Calculated properties

## half-Heusler CuMgBi in F-43m, at 3 GPa
SG4 results
average volume per atom: 20 A^3/atom

## InGa4BP6 in P3m1
DFT (PBEsol) results
average volume per atom: 19 A^3/atom

## InGaB2N4 in I-42m, at 3 GPa
DFT (PBEsol) results
average volume per atom: 9 A^3/atom

## ZnIn2SnN4 in Pmm2
r2SCAN meta-GGA results
average volume per atom: 15 A^3/atom

## Rb3VSe4 in I-43m
HSE06 hybrid DFT results
average volume per atom: 36 A^3/atom

## Cd2HgSe3 in Cc
HSEsol results
average volume per atom: 28 A^3/atom

## LaNi2P2 in I4/mmm, biaxially strained by +1% in the (001) plane
DFT-LDA results
average volume per atom: 15 A^3/atom
experimental value: unstrained LaNi2P2 (I4/mmm): volume 15.47 Å³/atom (diffraction)

## RbKBr2F2 in Cmcm, biaxially strained by +1.5% in the (100) plane
DFT (PBEsol) results
average volume per atom: 25 A^3/atom

## HgCd3O4 in Pmmm
HSE12s results
average volume per atom: 13 A^3/atom

## TiCrRu5Ir in Amm2
DFT (PBEsol) results
average volume per atom: 13 A^3/atom

## germanium diarsenide in Pa-3
DFT (PBEsol) results
average volume per atom: 20 A^3/atom

## YTiPdCu in F-43m
r2SCAN+D3(BJ)-ATM results
average volume per atom: 18 A^3/atom

## Cr3WSb8 in P422
PET-OMat-S (machine-learned potential) results
average volume per atom: 21 A^3/atom

## Cs2K2Mg4SbP3 in I4mm
r2SCANh results
average volume per atom: 29 A^3/atom

## In2Ge2Ga2Te3Se3 in Amm2
HSE06 hybrid DFT results
average volume per atom: 26 A^3/atom

## AgInSSe in I212121
DFT (PBEsol) results
average volume per atom: 25 A^3/atom

## Y6InBiO2 in Fm-3m
BEEF-vdW results
average volume per atom: 22 A^3/atom

## nickel orthovanadate in P-1
CHGNet 0.3.0 (machine-learned potential) results
average volume per atom: 12 A^3/atom
experimental value: Ni3V2O8 (Cmce): volume 10.74 Å³/atom (diffraction)

## ErCoZn in Imma
DFT (PBEsol) results
average volume per atom: 16 A^3/atom

## Y2IrSi in Amm2
DFT (PBEsol) results
average volume per atom: 21 A^3/atom

## Sc4Nb3Se in Cmmm
r2SCAN meta-GGA results
average volume per atom: 21 A^3/atom

## Ni2AuGa in P4/mmm, biaxially strained by +2.4% in the (001) plane
r2SCAN-L results
average volume per atom: 13 A^3/atom

## Ta2NiAl3 in P63/mmc, at 5 GPa
PET-OMat-S (machine-learned potential) results
average volume per atom: 14 A^3/atom

## TaPd3Si2 in P4/mmm
PET-MAD-S 1.6 (machine-learned potential) results
average volume per atom: 15 A^3/atom